Calculated properties

Compound; Symmetry; Theory; Result; lab value
CaGa2N2; R-3m; Boltzmann equation in r2SCAN; "share of the lattice thermal conductivity that is tunnelling between modes at 300 K by the Boltzmann equation in r2SCAN 0.73 %; ratio of the best direction's lattice thermal conductivity to the worst's at 300 K by the Boltzmann equation in r2SCAN 1.13; lattice thermal conductivity in its worst direction at 300 K by the Boltzmann equation in r2SCAN 20.64 W/(m K); mean width of the phonons, as a share of their frequency, at 300 K by the Boltzmann equation in r2SCAN 1.22 %; mean lattice thermal conductivity at 300 K by the Boltzmann equation in r2SCAN 22.48 W/(m K)"; -
NaGaSi2O6; #15; Boltzmann equation in r2SCAN; "share of the lattice thermal conductivity that is tunnelling between modes at 300 K by the Boltzmann equation in r2SCAN 7.00 %; ratio of the best direction's lattice thermal conductivity to the worst's at 300 K by the Boltzmann equation in r2SCAN 1.57; lattice thermal conductivity in its worst direction at 300 K by the Boltzmann equation in r2SCAN 6.09 W/(m K); mean width of the phonons, as a share of their frequency, at 300 K by the Boltzmann equation in r2SCAN 1.61 %; mean lattice thermal conductivity in r2SCAN at 300 K 7.27 W/(m K)"; -
Sr6ScGa(BO3)6; #148; Boltzmann equation in r2SCAN; "share of the lattice thermal conductivity that is tunnelling between modes at 300 K by the Boltzmann equation in r2SCAN 15.53 %; ratio of the best direction's lattice thermal conductivity to the worst's at 300 K by the Boltzmann equation in r2SCAN 1.34; lattice thermal conductivity in r2SCAN at 300 K in the worst direction 2.39 W/(m K); mean width of the phonons, as a share of their frequency, at 300 K by the Boltzmann equation in r2SCAN 2.16 %; mean lattice thermal conductivity at 300 K by the Boltzmann equation in r2SCAN 2.67 W/(m K)"; -
Cu2Ga2TeSe3; #5; Boltzmann equation in r2SCAN; "share of the lattice thermal conductivity that is tunnelling between modes at 300 K by the Boltzmann equation in r2SCAN 1.49 %; ratio of the best direction's lattice thermal conductivity to the worst's at 300 K by the Boltzmann equation in r2SCAN 1.18; lattice thermal conductivity in its worst direction at 300 K by the Boltzmann equation in r2SCAN 6.51 W/(m K); mean width of the phonons, as a share of their frequency, at 300 K by the Boltzmann equation in r2SCAN 1.69 %; mean lattice thermal conductivity at 300 K by the Boltzmann equation in r2SCAN 7.07 W/(m K)"; -
YAgO2; P63/mmc; Boltzmann equation in r2SCAN; "share of the lattice thermal conductivity that is tunnelling between modes at 300 K by the Boltzmann equation in r2SCAN 0.93 %; ratio of the best direction's lattice thermal conductivity to the worst's at 300 K by the Boltzmann equation in r2SCAN 1.78; lattice thermal conductivity in its worst direction at 300 K by the Boltzmann equation in r2SCAN 14.86 W/(m K); mean width of the phonons, as a share of their frequency, at 300 K by the Boltzmann equation in r2SCAN 1.52 %; mean lattice thermal conductivity in r2SCAN at 300 K 18.7 W/(m K)"; -
defect chalcopyrite ZnIn2Se4; -; Boltzmann equation in r2SCAN; "share of the lattice thermal conductivity that is tunnelling between modes at 300 K by the Boltzmann equation in r2SCAN 1.00 %; ratio of the best direction's lattice thermal conductivity to the worst's at 300 K by the Boltzmann equation in r2SCAN 1.18; lattice thermal conductivity in its worst direction at 300 K by the Boltzmann equation in r2SCAN 4.79 W/(m K); mean width of the phonons, as a share of their frequency, at 300 K by the Boltzmann equation in r2SCAN 0.90 %; mean lattice thermal conductivity at 300 K by the Boltzmann equation in r2SCAN 5.07 W/(m K)"; -
yttrium gallium sulfide Y2GaS; #63; Boltzmann equation in r2SCAN; "share of the lattice thermal conductivity that is tunnelling between modes at 300 K by the Boltzmann equation in r2SCAN 1.20 %; mean width of the phonons, as a share of their frequency, at 300 K by the Boltzmann equation in r2SCAN 1.32 %"; -
gallium tin telluride Ga2SnTe; #122; Boltzmann equation in r2SCAN; "share of the lattice thermal conductivity that is tunnelling between modes at 300 K by the Boltzmann equation in r2SCAN 1.45 %; ratio of the best direction's lattice thermal conductivity to the worst's at 300 K by the Boltzmann equation in r2SCAN 1.12; lattice thermal conductivity in r2SCAN at 300 K in the worst direction 8.20 W/(m K); mean width of the phonons, as a share of their frequency, at 300 K by the Boltzmann equation in r2SCAN 1.14 %; mean lattice thermal conductivity at 300 K by the Boltzmann equation in r2SCAN 8.88 W/(m K)"; -
La2S3; Pnma; Boltzmann equation in r2SCAN; "share of the lattice thermal conductivity that is tunnelling between modes at 300 K by the Boltzmann equation in r2SCAN 8.49 %; ratio of the best direction's lattice thermal conductivity to the worst's at 300 K by the Boltzmann equation in r2SCAN 1.95; lattice thermal conductivity in r2SCAN at 300 K in the worst direction 1.73 W/(m K); mean width of the phonons, as a share of their frequency, at 300 K by the Boltzmann equation in r2SCAN 2.05 %; mean lattice thermal conductivity at 300 K by the Boltzmann equation in r2SCAN 2.43 W/(m K)"; La2S3 (phase not stated): thermal conductivity 2.3 W/(m K) (293 K)
GaAlN2; P3m1; Boltzmann equation in r2SCAN; "share of the lattice thermal conductivity that is tunnelling between modes at 300 K by the Boltzmann equation in r2SCAN 0.03 %; ratio of the best direction's lattice thermal conductivity to the worst's at 300 K by the Boltzmann equation in r2SCAN 1.61; lattice thermal conductivity in its worst direction at 300 K by the Boltzmann equation in r2SCAN 132.65 W/(m K); mean width of the phonons, as a share of their frequency, at 300 K by the Boltzmann equation in r2SCAN 0.31 %; mean lattice thermal conductivity at 300 K by the Boltzmann equation in r2SCAN 186.33 W/(m K)"; -
scandium aluminum nitride ScAl3N4; #38; Boltzmann equation in r2SCAN; "share of the lattice thermal conductivity that is tunnelling between modes at 300 K by the Boltzmann equation in r2SCAN 0.00 %; ratio of the best direction's lattice thermal conductivity to the worst's at 300 K by the Boltzmann equation in r2SCAN 1.67; lattice thermal conductivity in its worst direction at 300 K by the Boltzmann equation in r2SCAN 70.18 W/(m K); mean width of the phonons, as a share of their frequency, at 300 K by the Boltzmann equation in r2SCAN 0.30 %; mean lattice thermal conductivity at 300 K by the Boltzmann equation in r2SCAN 86.50 W/(m K); mean lattice thermal conductivity in r2SCAN at 300 K in grains of 20 nm 19.4 W/(m K)"; -
orthorhombic perovskite SrZrO3; #62; Boltzmann equation in r2SCAN; "share of the lattice thermal conductivity that is tunnelling between modes at 300 K by the Boltzmann equation in r2SCAN 15.31 %; ratio of the best direction's lattice thermal conductivity to the worst's at 300 K by the Boltzmann equation in r2SCAN 1.06; lattice thermal conductivity in r2SCAN at 300 K in the worst direction 3.70 W/(m K); mean width of the phonons, as a share of their frequency, at 300 K by the Boltzmann equation in r2SCAN 3.16 %; mean lattice thermal conductivity at 300 K by the Boltzmann equation in r2SCAN 3.81 W/(m K)"; thermal conductivity 0.0226 W/(cm K), or 2.26 W/(m K) (ceramic, 298.2 K, 88% dense)
yttrium silver telluride YAgTe2; #113; Boltzmann equation in r2SCAN+rVV10; "share of the lattice thermal conductivity that is tunnelling between modes at 300 K by the Boltzmann equation in r2SCAN 14.56 %; ratio of the best direction's lattice thermal conductivity to the worst's at 300 K by the Boltzmann equation in r2SCAN 1.01; lattice thermal conductivity in its worst direction at 300 K by the Boltzmann equation in r2SCAN 1.13 W/(m K); mean width of the phonons, as a share of their frequency, at 300 K by the Boltzmann equation in r2SCAN 4.66 %; mean lattice thermal conductivity at 300 K by the Boltzmann equation in r2SCAN 1.13 W/(m K)"; -
scandium titanium oxide Sc2Ti2O7; #12; Boltzmann equation in r2SCAN; "share of the lattice thermal conductivity that is tunnelling between modes at 300 K by the Boltzmann equation in r2SCAN 8.29 %; ratio of the best direction's lattice thermal conductivity to the worst's at 300 K by the Boltzmann equation in r2SCAN 1.20; lattice thermal conductivity in its worst direction at 300 K by the Boltzmann equation in r2SCAN 6.34 W/(m K); mean width of the phonons, as a share of their frequency, at 300 K by the Boltzmann equation in r2SCAN 2.86 %; mean lattice thermal conductivity in r2SCAN at 300 K 6.77 W/(m K)"; -
zinc arsenide ZnAs; #61; Boltzmann equation in r2SCAN; "share of the lattice thermal conductivity that is tunnelling between modes at 300 K by the Boltzmann equation in r2SCAN 6.23 %; ratio of the best direction's lattice thermal conductivity to the worst's at 300 K by the Boltzmann equation in r2SCAN 1.24; lattice thermal conductivity in its worst direction at 300 K by the Boltzmann equation in r2SCAN 2.87 W/(m K); mean width of the phonons, as a share of their frequency, at 300 K by the Boltzmann equation in r2SCAN 3.89 %; mean lattice thermal conductivity in r2SCAN at 300 K 3.3 W/(m K)"; thermal conductivity 2 W/(m K) (295 K, total conductivity measured at 2-400 K)
magnesium cadmium sulfide Mg3CdS4; #215; Boltzmann equation in r2SCAN; "share of the lattice thermal conductivity that is tunnelling between modes at 300 K by the Boltzmann equation in r2SCAN 1.83 %; ratio of the best direction's lattice thermal conductivity to the worst's at 300 K by the Boltzmann equation in r2SCAN 1.00; lattice thermal conductivity in its worst direction at 300 K by the Boltzmann equation in r2SCAN 12.69 W/(m K); mean width of the phonons, as a share of their frequency, at 300 K by the Boltzmann equation in r2SCAN 0.94 %; mean lattice thermal conductivity in r2SCAN at 300 K 12.7 W/(m K)"; -